Formula	Symmetry	System	lab value	Functional	Result
LiPt4Sn7	P-43m	-	-	DFT (r2SCAN)	enthalpy of formation -0.51 eV atom⁻¹
MgSiN2	R-3m	(10-14) surface	-	DFT (r2SCAN)	surface formation energy 1.12 J/m²
As2S9	R32	-	-	G0W0@r²SCAN (with r²SCAN's spin-orbit coupling added)	calculated minimum direct band gap (G0W0+SOC) 3.98 eV; calculated offset of the smallest direct gap above the band gap in G0W0 with SOC 0.02 eV
Li5AlF8	Pmc21	-	-	DFT (r2SCAN)	crystallographic density Dx 2.65 g/cc; ΔE vs. competing phases 32 meV/atom; cohesive energy 4.68 eV atom⁻¹
BaCu2O4	Pnma	-	-	DFT (r2SCAN)	modulus of elasticity in shear 26 GPa; Young modulus 68 GPa
CdInI3	Pmma	-	-	optB88-vdW	crystallographic density Dx 5.07 g/cc; ΔE vs. competing phases 37 meV/atom
CdTe	Pnnm	-	CdTe (4-coordinated): bulk modulus = 42 GPa	r²SCAN+rVV10	bulk modulus B0 25 GPa
D8m Mo5Si3	-	-	shear modulus = 126 GPa (single crystal, average of single-crystal elastic constants), Young's modulus = 323 GPa (single crystal, average of single-crystal elastic constants)	DFT (r2SCAN)	modulus of elasticity in shear 131 GPa; Young modulus 337 GPa
LiSrAs	Pnma	-	-	r²SCANh	calculated band-gap energy 1.94 eV
Cs2Cd2O3	C2/m	-	-	G0W0@r²SCAN (with r²SCAN's spin-orbit coupling added)	calculated minimum direct band gap (G0W0+SOC) 2.61 eV; calculated offset of the smallest direct gap above the band gap in G0W0 with SOC 0.00 eV
Bi4Se	R-3m	-	-	r²SCAN+D4	mean atomic volume 34.0 Å^3/atom
TaNiGa	Cmcm	neutral Ni vacancy	-	DFT (r2SCAN)	vacancy-induced Δμ_tot -0.48 Bohr magnetons